DFT results

## LuAlCl6 in C2/c, #15
HSE06 results
calculated energy band gap: 5.73 eV

## BiMnSe2Br in Pnma
r2SCAN+rVV10 results
calculated energy band gap: 1.68 eV

## Ra2AcTaO6 in C2/m
HSE06 results
calculated energy band gap: 5.00 eV

## CuAs2O4 in P42/mbc
r2SCAN+rVV10 results
calculated energy band gap: 1.62 eV

## grumiplucite (Bi2HgS4) in C2/m, #12
HSE06 results
calculated energy band gap: 1.70 eV
lab value: band gap 1.41 eV (powder, diffuse reflectance)

## Nb2O2BrF5 in P1, #1
HSE06 results
calculated energy band gap: 2.95 eV

## KCo2F6 in P42/mmc
r2SCAN+U results
calculated energy band gap: 1.05 eV

## germylsodium in Pnma, #62
HSE06 results
calculated energy band gap: 2.93 eV

## potassium hexafluorobismuthate in R-3, #148, no spin
r²SCAN results
calculated energy band gap: 4.10 eV

## Li5YO4 in C2/m, #12
r2SCANh results
calculated energy band gap: 5.93 eV

## LiBaBi in P63/mmc, #194
HSE06 results
calculated energy band gap: 1.09 eV

## TiP2S6 in Fdd2, #43
DD-r2SCANH results
calculated energy band gap: 2.80 eV

## KZr2N3 in I4/mmm, #139
PBE results
calculated energy band gap: 1.15 eV

## Mg2ZnP2 in P3m1, start: r²SCAN
GW (G0W0@r2SCAN) results
calculated energy band gap: 1.88 eV

## RbAgSe in P4/nmm, #129
r²SCAN results
calculated energy band gap: 0.95 eV

## SrBe(OH)4 in P21, #4
HSE06 results
calculated energy band gap: 6.68 eV

## cubic perovskite BaVO3
HSE06 results
calculated energy band gap: 0.18 eV

## PTeO3F3 in P41, #76
r²SCAN results
calculated energy band gap: 5.24 eV

## M-type lutetium tantalate
GW (G0W0@r2SCAN) results
calculated energy band gap: 6.35 eV

## AcBiTe in Pnma, #62
HSE06 results
calculated energy band gap: 0.81 eV

## Li3Si in Fm-3m, #225
PBE results
calculated energy band gap: 0.00 eV

## CaLu3Au4 in Im-3m, #229
r²SCAN results
calculated energy band gap: 0.00 eV

## orthorhombic perovskite lanthanum gallate
HSE06 results
calculated energy band gap: 5.45 eV
lab value: band gap 4.4 eV

## RbIBr2 in Pnma
HSE06 results
calculated energy band gap: 3.02 eV